At the r2SCAN+rVV10 level, orthorhombic BiOBr in Pnma shows a magnetic moment per atom of 0.00 μB per atom. At the r2SCAN level, CaZn in Fd-3m shows a cell volume per atom of 24.3 Å^3/atom. According to r2SCAN, orthorhombic MnFe₂Ge₂ in Pmma has a magnetic moment per atom of 0.00 μB per atom. At the PBE level, hexagonal Ni₆Ga₂Si in P6̄2m shows a magnetic moment per atom of 0.00 μB per atom. According to r2SCAN+rVV10, monoclinic ZnAl₂Te₄ in P2₁/m has a formation enthalpy of -0.51 eV per atom. According to r2SCAN, tetragonal NaMn₂SbSe in I4mm has a theoretical E_g of 0.70 eV. At the r2SCAN level, tetragonal Y₂NiAl₄Si₂ in I4/mmm shows a density of 4.13 g cm⁻³, a cohesive energy E_c of 4.72 eV per atom and a DOS at the Fermi level of 0.33 per eV per atom. According to derived from G0W0@HSE06, monoclinic Rb₂Ba₂O₃ in C2/m has an E_g(G0W0) − E_g(HSE06) of 0.85 eV. According to HSE06, orthorhombic SrCa₂UN₄ in Fmm2 has a theoretical minimum vertical gap between the valence and conduction bands of 2.70 eV. According to r2SCAN+rVV10, Sr3MnTe4 in R-3m has a maximum local magnetic moment of 4.58 μ_B, a saturation magnetisation μ_0M_s of 0.00 T and a magnetic energy difference ΔE = E_other − E_FM (lowest-energy other order) of -3 meV per magnetic atom. According to r2SCAN, orthorhombic Cd₂InGe₂N₅ in C222₁ has a density of 6.81 g cm⁻³, a formation energy ΔE_cp relative to the most competing phases of 22 meV per atom and a cohesive energy E_c of 3.71 eV per atom. According to r2SCAN+U, monoclinic Ni₉O₁₀ in C2/m (remark: the magnetic order is undecided) has a maximum local magnetic moment of 1.69 μ_B, a saturation magnetisation μ_0M_s of 0.00 T, a magnitude of the spin polarisation P at the Fermi energy of 100 % and a magnetic energy difference ΔE = E_other − E_FM (lowest-energy other order) of -53 meV per magnetic atom. According to DD-r2SCANH with spin-orbit coupling, tetragonal LaCdAsO in P4/nmm has a minimum direct energy gap less the fundamental gap with the dielectric-dependent hybrid DD-r²SCANH of 0.00 eV. At the r2SCAN+rVV10 level, La3Pd3Bi4 in I-43d shows a cell volume per atom of 26.2 Å^3/atom. According to r2SCAN+rVV10, orthorhombic RbH₂SBr in Pmma has a cell volume per atom of 26.7 Å^3/atom. At the r2SCAN level, Na2MnBi2 in Ibam shows a cell volume per atom of 31.0 Å^3/atom. According to HSE06, CuPt-type In₀.₅Al₀.₅P has a theoretical E_g of 2.03 eV. Experiment gives In0.5Al0.5P (zincblende random alloy, F-43m) a smallest direct gap of 2.6 eV (film, low-temperature optical absorption). At the PBE level, cubic Nb₄Ni₅Ga₄ in P4̄3m shows a formation enthalpy of -0.33 eV per atom. According to r2SCAN, triclinic Ca₂Hf₃Ta₂O₁₃ in P1 has a formation enthalpy of -3.45 eV per atom. According to r2SCAN+U, Ba9Cr8Si4O30 in R32 has a cell volume per atom of 15.6 Å^3/atom. At the r2SCAN level, orthorhombic NaVO₃ in Cmcm shows a cell volume per atom of 14.6 Å^3/atom. Measurements on NaVO3 (Cc) find a volume of 13.74 Å³/atom (diffraction). According to r2SCAN, tetragonal Li₂SrSi₂ in I4/mmm has a formation enthalpy of -0.35 eV per atom. At the r2SCAN level, orthorhombic GdPt₂ in Imma shows a density of 14.87 g cm⁻³, a cohesive energy E_c of 6.17 eV per atom and a DOS at the Fermi level of 0.50 per eV per atom. According to r2SCAN+D4, Bi2Sb2Te3Se3 in R-3m has a formation enthalpy of -0.28 eV per atom. According to r2SCAN+rVV10, orthorhombic TiSBr in Pmmn has a theoretical E_g of 0.00 eV. According to r2SCAN+U, monoclinic LiV₂O₅ in P2₁/m has a cell volume per atom of 11.1 Å^3/atom. As measured, LiV2O5 (Cmcm) has a volume of 12.53 Å³/atom (diffraction). At the r2SCAN level, DyMoO4Cl in C2/m (remark: 4f moments left out) shows a magnetic moment per atom of 0.00 μB per atom. According to PBE, orthorhombic TiNiP in Pnma has a density of 6.07 g cm⁻³, a formation energy ΔE_cp relative to the most competing phases of -109 meV per atom, a cohesive energy E_c of 5.59 eV per atom and a DOS at the Fermi level of 0.71 per eV per atom. At the r2SCAN+rVV10 level, hexagonal KPbBi in P6₃mc shows a modulus of rigidity (G) of 11 GPa and a Young's modulus of 29 GPa. At the r2SCAN level, orthorhombic Na₅(C₂)(CN)(CN₂) in Imm2 shows a cell volume per atom of 13.8 Å^3/atom. At the r2SCAN level, trigonal Li₃Sc₃Nb₂C₄ in P3̄m1 shows a modulus of rigidity (G) of 37 GPa and a Young's modulus of 93 GPa. According to r2SCAN, triclinic RbPt₄P in P1̄ has a formation enthalpy of -0.31 eV per atom.